Calculated properties

EuHCl [P4/nmm], -0.5% uniaxial strain along [110]
functional: PET-OMat-S (machine-learned potential)
average volume per atom: 19 Å^3/atom

AsGa2In4P5 [P3m1, #156]
functional: GW (G0W0@HSE06)
computed band gap: 1.1 eV

CdO4U [R-3m, #166], (0001) in-plane biaxial strain of +4.5%
functional: MACE-MPA-0+D3(BJ) (machine-learned potential)
average volume per atom: 13 Å^3/atom
measured: unstrained CdO4U (Cmmm): volume 14.09 Å³/atom (diffraction)

Mn2Ni3Zn [P-3m1]
functional: r²SCAN
density of states N(E) averaged over approximately EF ± 0.4 eV: 0.396 states/eV per atom
spin polarisation near the Fermi level: -21.07 %
maximum local spin moment: 3.781 Bohr magnetons

C12H24N2S2 [P-1, #2], under 3 GPa
functional: r2SCAN+D3(BJ)
average volume per atom: 7 Å^3/atom

NiCuAl2 [P4/mmm]
functional: r²SCAN
density of states N(E) averaged over approximately EF ± 0.2 eV: 0.209 states/eV per atom
average band velocity magnitude at EF: 9.396 10⁵ m/s

CoFeNiV [Pmmm, #47], fixed VRuCoNi cell
functional: DFT-LDA
remark: doubtful
magnetic moment per atom: 0.4 Bohr magnetons per atom

CaAg2Ga3 [P6/mmm]
functional: GGA-PBEsol
average volume per atom: 19 Å^3/atom

C3Mo2NTi2 [R-3m, #166], fixed Ti2Cr2C3N cell
functional: r²SCAN
density of states N(E) averaged over approximately EF ± 0.2 eV: 0.278 states/eV per atom

Al2Ga2N7Sc3 [R3m, #160]
functional: BEEF-vdW
effective mass of electrons: 0.42 m0

FePdPt6 [Pmm2, #25], fixed FeCo6Pd cell
functional: HSE
magnetic moment per atom: 0.7 Bohr magnetons per atom

TbNi4Au [F-43m]
functional: PET-OMat-S (machine-learned potential)
average volume per atom: 14 Å^3/atom

Cl2FSn [I4/mmm, #139], fixed PbCl2F cell
functional: evGW@r2SCAN
computed direct band gap: 5.456 eV

β-NbPt3, under 15 GPa
functional: SG4
average volume per atom: 15 Å^3/atom
measured: NbPt3 (P21/m) at ambient pressure: volume 15.35 Å³/atom (diffraction)

C16H8F6O6S2 [P-1, #2], under 3 GPa
functional: HSE06+D3
computed direct band gap: 2.483 eV

CrPt5 [P4/mmm, #123], (001) in-plane biaxial strain of -1%
functional: WC
magnetic moment per atom: 0.1 Bohr magnetons per atom

Ag4SnTe4 [I-42m, #121]
functional: HSE
density of states N(E) averaged over approximately EF ± 0.2 eV: 0.303 states/eV per atom

Ga2AlN3 [P3m1]
functional: GW (G0W0@HSE06)
computed direct band gap: 4.381 eV
measured: Ga2AlN3 (alloy, P63mc): band gap 4.09 eV (film, photoluminescence peak)

Al4As4Bi3In3 [R3m, #160], under 4 GPa
functional: r²SCAN
lattice parameter a: 4.244 angstrom
c-axis length: 73.35 angstrom
density ρ: 6.003 g/cc
mean nearest-neighbor separation: 2.547 angstrom
smallest first-neighbour distance of indium: 2.595 angstrom
longest center-to-vertex distance in the In coordination polyhedron: 2.847 angstrom

Au3PdSn6 [P3m1, #156]
functional: r²SCAN
remark: doubtful: the average over energy may be far from the value at the Fermi level itself, and can even change the other way
density of states N(E) averaged over approximately EF ± 0.2 eV: 0.391 states/eV per atom

SrPbW2O8 [I-4]
functional: HSE
remark: doubtful: two programs disagree under PBEsol
effective mass of electrons: 1.24 m0

Ca2MnO2SSeZn [P3m1, #156]
functional: SOGGA
remark: doubtful: it includes the strain energy of another functional's geometry
ΔEf: -1.7 eV atom⁻¹

KLiO4Zn3 [Cm, #8]
functional: GGA-PBEsol
average volume per atom: 12 Å^3/atom

S6Sn2V [R-3, #148]
functional: r2SCAN+rVV10+SOC
density of states N(E) averaged over approximately EF ± 0.2 eV: 0.361 states/eV per atom

Al6TaW2 [C222, #21]
functional: EAM (force field)
softest optical mode frequency at q = 0 (negative if unstable): -67.14 cm-1

Au2Co7 [P-31m, #162]
functional: SevenNet-l3i5 (machine-learned potential)
softest optical mode frequency at q = 0 (negative if unstable): -49.84 cm-1

AlGa4P5 [I-4m2, #119]
functional: PET-OMat-S (machine-learned potential)
elastic constant C44: 62.13 GPa
VRH Poisson's ratio: 0.235
Vickers hardness predicted by an empirical model: 7.408 GPa
longitudinal acoustic velocity (polycrystalline average): 6.218 km/s
transverse wave speed cT in a polycrystalline solid: 3.658 km/s
θD from elastic constants: 438.4 K

Cd3Se2Sn2Te3 [Imm2, #44]
functional: r²SCAN
average volume per atom: 28 Å^3/atom

CsLiTeBr4Cl2 [C2]
functional: MACE-MPA-0+D3(BJ) (machine-learned potential)
shear modulus (VRH average): 4.03 GPa
Hill Young's modulus EH: 10.82 GPa
VRH Poisson's ratio: 0.343
longitudinal acoustic velocity (polycrystalline average): 2.237 km/s
transverse wave speed cT in a polycrystalline solid: 1.093 km/s
θD from elastic constants: 110.7 K

InO8P2Ta [C2/m, #12]
functional: WC
computed direct band gap: 2.993 eV

Hg2PbSe4Zn [R3m, #160]
functional: PBEsol0
computed direct band gap: 1.427 eV

C4Cr2MoTa [Pmm2, #25]
functional: HSE
density of states N(E) averaged over approximately EF ± 0.2 eV: 0.296 states/eV per atom